At the DFT (r2SCAN) level, Li₂SrRuSi (space group Cmcm) shows a calculated bandgap of 0.00 eV.
At the DFT (r2SCAN) level, Sc₃Zr₂Sn₃ (space group P6₃/mcm) shows an incompressibility of 91 GPa.
At the DFT (r2SCAN) level, a Hᵢ center in γ-Ge₃N₄ (space group Fd-3m) shows a change in total magnetization of the cell upon insertion of one H atom of 0.00 μ_B.
At the hybrid DFT (HSE06) level, ZnInGaO₄ (space group P2/m) shows a calculated Eg^dir of 3.40 eV. Experimentally, ZnInGaO4 (R-3m) has a band gap of 3.5 eV (single crystal).
At the DFT (r2SCAN) level, Fe3Co7 (space group R-3m) shows a largest local moment of 3.00 μ_B, a saturation magnetisation μ_0M_s of 2.28 T, a Fermi-level spin polarization magnitude of 68 % and an energy of the lowest non-ferromagnetic order relative to the ferromagnetic state of 104 meV per magnetic atom. In the lab, Fe3Co7 (Im-3m) shows a saturation magnetisation of 1.933 T (298 K).
According to DFT (PBEsol), the (10-13) surface of Sc5Zr5N4 (space group P-3m1) has a surface energy σ of 1.67 J/m².
According to derived from a search for surface states (r2SCAN), Dy₄Sn₃O₁₂ (space group P-1) (remark: 4f levels left out) has a surface band gap as a percentage of the bulk gap at the semi-local level of 86 %.
According to DFT (r2SCAN), alpha-quartz SiO₂ has a volume per atom of 12.6 Å3/atom. As measured, it has a volume of 12.56 Å³/atom (diffraction).
According to r2SCAN+rVV10, Li₂TlZn₄AlS₈ (space group P-42m) has a formation energy of -1.03 eV per atom.
According to r2SCAN+rVV10, MgHg₁₀TcSe₄S₈ (space group P1) has a net magnetization of 0.00 μ_B/atom.
According to hybrid DFT (HSE06), Li₂ZnF₄ (space group R-3) has a calculated bandgap of 7.70 eV.
According to r2SCAN+U, Mn₂Si(P₂O₇)₂(110) (space group C2/c) has an ionization potential (IP) of 7.20 eV.